Zr2CoNiSi2 (space group C2/m) (-1.5% [100] uniaxial strain) was studied in r2SCAN, where its average DOS within approximately ±0.2 eV of the Fermi level equals 0.517 states/eV per atom, its E(ε) − E(0) equals 3.034 meV per atom and its stress along the uniaxial loading direction (positive for tension) equals -4.523 GPa.

Within HSE06+D3(BJ), InSbS (space group C2/m) is found to have a computed minimum vertical band gap of 1.611 eV and a hole effective mass mh* harmonically averaged over directions of 0.437 m_0.

Within BLYP, TiTaFeIr (space group F-43m) (remark: doubtful: it includes the strain energy of another functional's geometry) is found to have an E_f of -0.48 eV per atom.

TiCr2NbO8 (space group C222) (P = 3 GPa) was studied in MACE-MPA-0 (machine-learned potential), where its atomic volume equals 11.8 Å³ per atom.

lithium niobate-type ZnGeO3 was studied in LDA (remark: doubtful: it includes the strain energy of another functional's geometry), where its E_f equals -1.85 eV per atom.

Ga2InPAs2 (space group P3m1) (+1.5% biaxial strain in the (0001) plane) was studied in HSE06, where its atomic volume equals 24.4 Å³ per atom.

Within vdW-DF3-opt2, Ta2B (space group I4/mcm) (remark: doubtful: it includes the strain energy of another functional's geometry) is found to have an E_f of -0.53 eV per atom.

Mg2SnCdSe4 (space group C2/m) was studied in HLE17, where its computed minimum vertical band gap equals 2.075 eV.

Within WC, FePd3 (space group Pmmn) (moments aligned ↑↑↓↓) is found to have a maximum site-projected spin moment of 3.282 Bohr magnetons and a total energy with respect to the ferromagnetically initialised state of 95.48 meV per Fe atom. When FePd3 (Pm-3m) is measured, the ordered moment is 3 μB (for Fe, atomically ordered, neutron diffraction).

Within SevenNet-l3i5 (machine-learned potential), MgCd3S2Se2 (space group R3m) (remark: without LO-TO splitting) is found to have a highest-frequency Γ mode without LO–TO splitting of 293 cm⁻¹.

TiTaIrNi5 (space group Pmm2) (-1.5% (010) biaxial strain) was studied in r2SCAN (remark: doubtful: the average over energy may be far from the value at the Fermi level itself, and can even change the other way), where its average DOS within approximately ±0.2 eV of the Fermi level equals 0.299 states/eV per atom.

Within MS1, Pt5AgP (space group P4/mmm) is found to have a computed band gap of 0.00 eV.

Ir3Ag2Cu2 (space group I4mm) was studied in LDA (remark: doubtful: it includes the strain energy of another functional's geometry), where its E_f equals 0.24 eV per atom.

Within r2SCAN, Mn2Pt3Ni2 (space group Cm) is found to have an average DOS within approximately ±0.2 eV of the Fermi level of 0.698 states/eV per atom, a spin polarization ratio near the Fermi energy of -51.22 % and a maximum site-projected spin moment of 3.976 Bohr magnetons.

MnFePt4Ga2 (space group P4/mmm) was studied in LDA, where its elastic tensor component C13 equals 182.2 GPa, its elastic tensor component C33 equals 316.4 GPa, its elastic tensor component C44 equals 78.75 GPa, its maximum site-projected spin moment equals 3.540 Bohr magnetons, its magnetocrystalline anisotropy energy (positive for an easy axis) equals -0.975 meV per atom and its magnetocrystalline anisotropy energy density (positive for an easy axis) equals -11.39 MJ/m³.

W (space group I4/mmm) was studied in HSE06, where its atomic volume equals 16.2 Å³ per atom. Measurements on W (Im-3m) find a volume of 15.85 Å³/atom (diffraction).

Within PBEsol, Cs2InCrCl6 (space group Fm-3m) (remark: not the ground state) is found to have an E_f of -1.51 eV per atom.

Within r²SCAN+rVV10, CoPt3Ni4 (space group C2/m) is found to have a magnetic moment per atom of 0.76 μB/atom.

ordered Zr0.75Ti0.25Se0.5Te1.5 (space group P2/m) was studied in LDA, where its average DOS within approximately ±0.4 eV of the Fermi level equals 0.374 states/eV per atom.

Mg2RuIn (space group P6_3/mmc) was studied in r2SCAN, where its E_f equals -0.09 eV per atom.

SbSe2 (space group C2/m) (+2% (001) biaxial strain) was studied in r²SCAN+D3(BJ), where its computed band gap equals 0.85 eV.

VPSe (space group Immm) (+2.25% (001) biaxial strain) was studied in PBEsol, where its magnetic moment per atom equals 0.12 μB/atom.

Within r²SCAN+D3(BJ), C7H5Br2NO2 (space group P-1) (+1% [010] uniaxial strain) is found to have a cell length a of 4.268 Å, a unit-cell parameter b of 8.761 Å, a c-axis lattice parameter of 11.70 Å, a volumetric mass density of 2.381 g/cm³, an average nearest-neighbor distance of 1.238 Å and a smallest first-neighbour distance of bromine of 1.892 Å. When C7H5Br2NO2 (P-1) is measured, a = 4.259, b = 8.674, c = 12.083 Å (single crystal, 293 K, single-crystal X-ray diffraction, on the paper's own axes).

Within HSE06, MoWCoNi2Si4 (space group C2) (at 4 GPa) is found to have a computed band gap of 0.00 eV.

Ta2NbGe3C6 (space group P3m1) was studied in PBEsol+DMFT, where its largest screened d-shell local moment in the paramagnetic phase equals 0.090 Bohr magnetons, its max. d-shell μ_inst equals 1.606 Bohr magnetons and its quasiparticle mass renormalization equals 1.025.

Xe (space group P6_3/mmc) was studied in HSE06+D3, where its volumetric mass density equals 3.036 g/cm³, its average nearest-neighbor distance equals 4.662 Å, its cell length a equals 4.662 Å, its c-axis lattice parameter equals 7.633 Å and its shortest Xe nearest-neighbor distance equals 4.662 Å. Measurements on Xe (P63/mmc) find a = 4.34 Å (film, 26 K). Measurements on Xe (solid, Fm-3m) find a density of 3.6 g/cm³.

Within r²SCAN+SOC, Ni3In (space group Pm-3m) is found to have a magnetic moment per atom of 0.23 μB/atom.

Within PBEsol+D3, ordered Ca3Sn0.5Si0.5O (space group P4/mmm) (-1.2% (110) biaxial strain) is found to have an E(ε) − E(0) of 2.928 meV per atom and an average in-plane stress (tensile positive) of -1.991 GPa.

Within MGGAC, Ir3Zn4 (space group R-3m) is found to have an average DOS within approximately ±0.2 eV of the Fermi level of 0.514 states/eV per atom.

Within PBEsol, Hf5Fe4Cu (space group P4/mmm) is found to have an average DOS within approximately ±0.2 eV of the Fermi level of 0.473 states/eV per atom.

KBr3 (space group R-3m) was studied in MACE-MPA-0 (machine-learned potential), where its atomic volume equals 49.0 Å³ per atom.

Cs2InCl5 (space group P4/mmm) (+0.5% [100] uniaxial strain) was studied in PBEsol, where its E(ε) − E(0) equals 0.051 meV per atom and its stress along the uniaxial loading direction (positive for tension) equals 0.093 GPa.